First-principles data

MgTiO3 [C2/m, No. 12], +1.5% (001) biaxial strain / PBEsol / volume: 11 Å³/atom; vs expt.: unstrained MgTiO3 (R-3): volume 10.26 Å³/atom (diffraction)
pyrite-type GeO2, at 3 gigapascals / PBEsol / volume: 9 Å³/atom; vs expt.: GeO2 (P42/mnm) at ambient pressure: volume 9.21 Å³/atom (diffraction)
WTeO6 [Pmm2] / PBEsol / volume: 14 Å³/atom
BaSrBi [I4/mmm] / PBEsol / volume: 40 Å³/atom
Ni3Cu [I4/mmm], +1.5% uniaxial strain along [110] / MEAM (force field) / volume: 11 Å³/atom
baddeleyite-type TiO2 [P21/c] / MACE-MPA-0+D3(BJ) (machine-learned potential) / volume: 10 Å³/atom; vs expt.: volume 8.68 Å³/atom (diffraction)
B2 CdAu [Pm-3m, No. 221] / RPBE / volume: 20 Å³/atom; vs expt.: volume 18.30 Å³/atom (diffraction)
ordered HfGe0.5Si0.5Te [P-4m2, No. 115], +2% (001) biaxial strain / PBEsol (remark: doubtful) / volume: 20 Å³/atom
NaMnO2 [P2/c, No. 13], -2.4% (010) biaxial strain / PBEsol / volume: 10 Å³/atom; vs expt.: unstrained NaMnO2 (C2/m): volume 10.70 Å³/atom (diffraction)
ScCu2InO4 [C2/m, No. 12] / PBEsol / volume: 13 Å³/atom
ordered ZnS0.75Se0.25 [P3m1, No. 156] / r2SCAN+SOC / volume: 20 Å³/atom
TaNb2MoC3 [R3m] / MACE-MPA-0 (machine-learned potential) / volume: 12 Å³/atom
NbMoCu6 [P-6m2, No. 187], at 4 gigapascals / PBEsol / volume: 13 Å³/atom
CoPt [Pm-3m] / r2SCAN+rVV10 / volume: 14 Å³/atom; vs expt.: CoPt (P4/mmm): volume 13.34 Å³/atom (diffraction)
ordered Ga0.5Al0.5P [P-4m2, No. 115] / GFN1-xTB (tight binding) / volume: 22 Å³/atom
ordered Sb2Se0.5Te2.5 [Cm, No. 8], at 4 gigapascals / r2SCAN+rVV10 / volume: 29 Å³/atom